Computed values

As3N5 [Imm2] (+2.4% biaxial strain in the (100) plane, other dimensions held) was studied in PBE0@PBE, where its computed lowest direct bandgap equals 3.586 eV.
Experiment gives InGaP2 (alloy, F-43m) a band gap of 1.9 eV (295 K). CuAu-type InGaP2 was studied in r²SCAN, where its computed lowest direct bandgap equals 1.442 eV.
GaBPSb [P3m1] (+0.8% biaxial strain in the (10-10) plane) was studied in GLLB-SC, where its computed lowest direct bandgap equals 1.252 eV.
Experimentally, ZnF2 (P42/mnm) has a band gap of 7.0 eV. α-PbO2-type zinc difluoride was studied in PBE0@PBE, where its computed lowest direct bandgap equals 6.880 eV.
aluminum tungsten oxide (Al6WO12) [R-3] was studied in MS2, where its computed lowest direct bandgap equals 3.404 eV.
Experimentally, SiC (cubic, F-43m) has a smallest direct gap of 6.0 eV (300 K). Within PBE+D3, 6H-silicon carbide (initial space group P63mc) is found to have a computed lowest direct bandgap of 3.352 eV.
Within mBJ, magnesium zinc selenide (MgZn2Se3) [Imm2] is found to have a computed lowest direct bandgap of 3.286 eV.
Within PBE0@PBE, Hf3Ge3N8 [R3] is found to have a computed lowest direct bandgap of 3.293 eV.
Within HSE, ScInN2 [P4/mmm] is found to have a computed lowest direct bandgap of 2.076 eV.
tantalum niobium vanadium oxide (TaNbV2O10) [Amm2] (+3% equibiaxial strain in (001), other strain components zero) was studied in LDA+U, where its computed lowest direct bandgap equals 1.800 eV.
cadmium zinc sulfide (CdZnS2) [P63mc] (+1% (10-10) biaxial strain) was studied in PBE0@PBE, where its computed lowest direct bandgap equals 3.069 eV.
yttrium pyrosilicate [P21/m] was studied in HSE, where its computed lowest direct bandgap equals 7.185 eV.